Computed values

With PBEsol, we obtain for cubic BaF₂ a Poisson's ratio (Hill average) of 0.318, a longitudinal speed of sound in a polycrystal of 4.385 km/s, a transverse speed of sound in a polycrystal of 2.265 km/s and an elastic Debye temperature of 282.0 K. In experiments on it, the Poisson's ratio is 0.307 (298 K, Hill average of single-crystal elastic constants), the longitudinal speed of sound is 4.342 km/s (fluorite, 298 K, Hill average, pulse superposition), the transverse speed of sound is 2.284 km/s (fluorite, 298 K, Hill average, pulse superposition) and the Debye temperature is 280.8 K (fluorite, single crystal, 298 K, from elastic constants, from Hill average velocities, ultrasonic pulse).
With PW91, we obtain for RhAl in P3m1, no. 156 a density of states within about 0.2 eV of the Fermi level of 0.690 states/eV per atom and a mean Fermi velocity of 4.763 10⁵ m/s.
Calculations on 4H-C with PBEsol yield an elastic constant C33 of 1279 GPa, an elastic constant C44 of 479.4 GPa, a Poisson's ratio (Hill average) of 0.078, a Vickers hardness (empirical estimate) of 80.05 GPa, a longitudinal speed of sound in a polycrystal of 18.08 km/s and a transverse speed of sound in a polycrystal of 12.23 km/s. In experiments on C (Fd-3m), the transverse speed of sound is 12.35 km/s (295 K, Voigt-Reuss-Hill average of measured elastic constants). In experiments on C (diamond, Fd-3m), the Poisson's ratio is 0.07 (indenter), the Knoop hardness is 7000 kgf/mm² (natural) and the longitudinal speed of sound is 18.1 km/s (298 K).
Calculations on half-Heusler TiNiSn in F4̄3m, no. 216 with PBEsol (remark: without LO-TO splitting) yield a top optical phonon of 254 cm-1. As measured, TiNiSn (F-43m) has a highest zone-centre phonon of 255 cm⁻¹ (Raman spectroscopy).